Calculated properties

RbSbCl6 (R-3) was studied in r2SCAN+rVV10, where its V/N equals 27 Å³ per atom.

Within r²SCAN, dolomite-type SrSn(BO3)2 is found to have a V/N of 12 Å³ per atom. As measured, it has a volume of 11.82 Å³/atom (diffraction).

Within r2SCAN+U, LiCo2O4 (P2/m, No. 10) is found to have a V/N of 9 Å³ per atom.

Within r2SCAN+rVV10, CsGeBrCl2 (P31, No. 144) is found to have a V/N of 32 Å³ per atom.

Within r2SCAN+rVV10, Ba2ZnI2Cl4 (Fmm2, No. 42) is found to have a V/N of 32 Å³ per atom.

tetragonal scheelite BVO (spin-unpolarized) was studied in r2SCAN+rVV10, where its V/N equals 13 Å³ per atom. Experimentally, BiVO4 (Pbcn) has a volume of 13.51 Å³/atom (diffraction).

Within r²SCAN, CuGaAl (F-43m) is found to have a V/N of 16 Å³ per atom.

YbCdGe (P-62m, No. 189) was studied in r²SCAN, where its V/N equals 22 Å³ per atom.

LiGe (I41/a) was studied in r²SCAN, where its V/N equals 17 Å³ per atom. As measured, it has a volume of 17.23 Å³/atom (293 K, diffraction).

Within r2SCAN+rVV10, Nd3AgSiS7 (P63, No. 173) is found to have a V/N of 22 Å³ per atom.

Within r2SCAN+rVV10, SrCrMoS4 (Pm, No. 6) is found to have a V/N of 21 Å³ per atom.

Zr3Sn (Fm-3m, No. 225) was studied in GGA-PBE, where its V/N equals 22 Å³ per atom. Experiment gives Zr3Sn (Pm-3n) a volume of 22.31 Å³/atom (diffraction).